First-principles data

Within r2SCAN meta-GGA, the (100) surface of GaInAlN3 [C2/m] (7.5 Å film) is found to have a calculated lowest direct band-gap energy E_dir of 0.290 eV. Within MACE-MPA-0 (machine-learned potential), the (100) surface of Cu2ThSi2 [P4/nmm, no. 129] (6.1 Å thick layer) is found to have a surface energy σ of 1.30 J m-2. Within DFT (PBEsol), the (010) surface of ordered CdSe0.25Te0.75 [Cm, no. 8] (9.2 Å thick layer) is found to have an E_vac − E_CBM of 4.04 eV. Within DFT (PBE), P substituting for Se in PbCdSeTe [R3m] (1 in 7) is found to have a calculated occupied-unoccupied gap of 0.000 eV. A neutral O vacancy (V_O) (next to 1 Si) in sillimanite (Al2SiO5) [Pnma, no. 62] (supercell size: 32 atoms, reference: pure elements) was studied in MACE-MPA-0 (machine-learned potential), where its defect formation energy equals 6.79 eV. The (100) surface of AlGa2As2Sb [Imm2, no. 44] (8.4 Å thick layer) was studied in PET-OMAD-S (machine-learned potential), where its surface energy σ equals 0.61 J m-2. AlRu2Mo [Fm-3m, no. 225] was studied in DFT (PBEsol), where its K0 equals 264 GPa. Within DFT (PBEsol), Bi substituting for Fe in FeAl2O4 [Fd-3m] (1 in 4) is found to have a total spin magnetic moment of the cell of 3.459 Bohr magnetons and a highest spin magnetic moment among all atomic sites of 2.945 Bohr magnetons. The (11-20) surface of ordered Mg0.5Zn0.5O [R-3m, no. 166] (4.5 Å thick layer) was studied in DFT (PBE), where its valence band maximum below the vacuum level equals 4.31 eV. ordered InP0.5Sb0.5 [P-4m2, no. 115] was studied in PET-MAD-S 1.6 (machine-learned potential), where its K0 equals 52 GPa. Sc2InYN4 [Pmm2, no. 25] was studied in DFT (PBE), where its direction-averaged hole mass mh (harmonic mean) equals 0.469 m₀ and its ΔH_mix relative to YScN2 (Pmmn) and InScN2 (Pmmn) equals 3.563 meV atom⁻¹. Within DFT (PBEsol), C54 titanium digermanide [Fddd, no. 70] is found to have a V/N of 15.5 Å^3/atom. Experiment gives TiGe2 (Fddd) a volume of 15.97 Å³/atom (diffraction). A 2D sheet of Sn3TiS7Se was studied in DFT-LDA, where its valence band maximum below the vacuum level equals 6.67 eV. The (110) surface of TiWRuCu [P4mm] (4.4 Å film) was studied in DFT (PBEsol), where its DOS within ~0.2 eV of EF equals 0.909 states/eV per atom. The (10-10) surface of alpha-Ta2C [P-3m1] (16.1 Å film) was studied in PET-OMat-S (machine-learned potential), where its surface energy σ equals 3.23 J m-2. Within DFT (PBE), a (10-10) film of CV2 (about 10 Å thick) is found to have a workfunction of 3.00 eV. CoRuGeSi [P21, no. 4] was studied in MACE-MPA-0 (machine-learned potential) (remark: without LO-TO splitting), where its highest Γ-point phonon frequency equals 411 1/cm. A 2D sheet of antimony trisulfide (Sb2S3) [Pnma, no. 62] (layer count 1) was studied in r²SCAN+D3(BJ), where its E_vac − E_CBM equals 4.14 eV. ordered Zn0.5Cd0.5TiO3 [R3, no. 146] was studied in DFT (PBE) (remark: doubtful), where its direction-averaged hole mass mh (harmonic mean) equals 1.747 m₀. The (001) surface of diamond-cubic Ge [Fd-3m] (5.7 Å film, hydrogen-capped) was studied in revPBE+D3(BJ) (remark: doubtful: it includes the strain energy of another functional's geometry), where its surface formation energy with respect to the bulk and H2 molecules equals 0.958 J m-2. In3PSb2 [Imm2] was studied in DFT-LDA (remark: doubtful: it includes the strain energy of another functional's geometry), where its formation energy per atom equals -0.12 eV/atom. Within DFT (PBE), the (110) surface of ferrite (iron) (12.0 Å thick layer) is found to have a magnetic moment per atom of 2.33 Bohr magnetons per atom. Within DFT (PBE), N substituting for C (site 3 of 10) in TiSiC2 [Cm] (1 in 20) (remark: doubtful) is found to have a total spin magnetic moment of the cell of 0.436 Bohr magnetons and a highest spin magnetic moment among all atomic sites of 0.041 Bohr magnetons. Within DFT (PBEsol), Bi substituting for V in VCr2O6 [P42/mnm] (1 in 4) is found to have an a-axis length of 4.492 Å, a cell parameter along the c axis of 8.755 Å, a mean dopant-site bond length (CN = 6) of 2.114 Å and a change in average atomic volume of 3.875 %. O-site Cl (Cl_O) in rutile (titanium dioxide) (1 out of 16) was studied in PBE+U (remark: doubtful), where its total spin magnetic moment of the cell equals 1 Bohr magnetons. The (11-20) surface of AlCo2 [P-3m1, no. 164] (5.9 Å thick layer) was studied in EAM (force field), where its surface energy σ equals 1.59 J m-2. Within DFT-LDA, the (110) surface of CoAgAl2 [P4/mmm] (6.0 Å film) is found to have a magnetic moment per atom of 0.05 Bohr magnetons per atom. Within DFT-LDA, WSiC2 [R3m, no. 160] is found to have a DOS within ~0.4 eV of EF of 0.401 states/eV per atom. ordered PbSe0.5S0.5 [P4/mmm, no. 123] was studied in rSCAN, where its V/N equals 27.9 Å^3/atom. A neutral Pt vacancy (V_Pt) in orthorhombic platinum silicide (-2% biaxial strain in the (001) plane, 32-atom supercell) was studied in r2SCAN meta-GGA, where its DOS within ~0.4 eV of EF equals 0.234 states/eV per atom. HfZrSe3S3 [Pm] was studied in HSE06@PBE, where its calculated maximum gap around the Fermi energy equals 0.930 eV and its calculated occupied-unoccupied gap equals 0.930 eV. Within DFT-LDA, Zn2RuLi [Fm-3m, no. 225] is found to have a DOS within ~0.4 eV of EF of 0.506 states/eV per atom.